PBE+D3(BJ)-ATM+SOC run on ZrTa [P-3m1] finished: mean atomic volume = 20 Å³/atom
GFN1-xTB (tight binding) run on InAlP2 [P-4m2], -0.5% biaxial strain parallel to (001) finished: mean atomic volume = 24 Å³/atom
PET-OMAD-S (machine-learned potential) run on pyrite-type RhSe2 [Pa-3] finished: mean atomic volume = 18 Å³/atom; vs lab value: volume 17.84 Å³/atom (diffraction)
GGA-PBEsol run on Zr2Ti2VN5 [R-3m], +1.6% biaxial strain in the (0001) plane finished: mean atomic volume = 10 Å³/atom
PET-MAD-S 1.6 (machine-learned potential) run on A15 Nb3Sn [Pm-3n] finished: mean atomic volume = 19 Å³/atom; vs lab value: volume 18.42 Å³/atom (diffraction)
PET-OMAD-S+D3(BJ) (machine-learned potential) run on TiGe3O8 [C2/m], -1% biaxial strain parallel to (010) finished: mean atomic volume = 9 Å³/atom
PET-OMat-S (machine-learned potential) run on Nb3VC2 [P3m1] finished: mean atomic volume = 13 Å³/atom
GGA-PBEsol run on Ca2SbTaO6 [I4/m] finished: mean atomic volume = 14 Å³/atom
GGA-PBEsol run on BaCeO3 [Pm-3m] finished: mean atomic volume = 17 Å³/atom; vs lab value: BaCeO3 (Pnma): volume 17.01 Å³/atom (diffraction)
PBE+D3(BJ) run on HfZrNbS6 [P3m1] finished: mean atomic volume = 20 Å³/atom
GGA-PBEsol run on Co2Si [Pnma] finished: mean atomic volume = 10 Å³/atom; vs lab value: volume 10.89 Å³/atom (diffraction)
GGA-PBE run on marcasite-type RuSb2, +1.5% biaxial strain parallel to (100) finished: mean atomic volume = 23 Å³/atom; vs lab value: unstrained RuSb2 (Pnnm): volume 21.05 Å³/atom (diffraction)
GGA-PBE run on ZrMn6GaSn5 [P-6m2] finished: mean atomic volume = 17 Å³/atom
GGA-PBEsol run on rock-salt MgSe finished: mean atomic volume = 20 Å³/atom
CHGNet 0.3.0 (machine-learned potential) run on HgZn3S4 [P-4m2], +2.4% biaxial strain in the (001) plane finished: mean atomic volume = 22 Å³/atom
rev-vdW-DF2 run on t-HfO2, +1.5% biaxial strain parallel to (001) finished: mean atomic volume = 11 Å³/atom; vs lab value: unstrained HfO2 (P21/c): volume 11.53 Å³/atom (diffraction)